Calculated properties

Task: estimate the PBE result for copper.
Answer: cell volume per atom 11.8 Å^3/atom
As measured, it has a volume of 11.79 Å³/atom (293 K, diffraction).

Q: What does SevenNet-0 (machine-learned potential) give for BeMgO₂ (P3m1, No. 156) (+1.5% [1-100] uniaxial strain)?
A: The cell volume per atom is 9.6 Å^3/atom.

Task: estimate the MACE-MPA-0 (machine-learned potential) result for ordered In₀.₈Al₀.₂P (Imm2, No. 44) (at 6 GPa).
Answer: cell volume per atom 23.7 Å^3/atom

Q: What does GFN1-xTB (tight binding) give for Zr2S3Se (P3m1) (remark: doubtful: it relaxed to a cell whose proportions differ from the given one's by over 8%)?
A: The cell volume per atom is 21.8 Å^3/atom.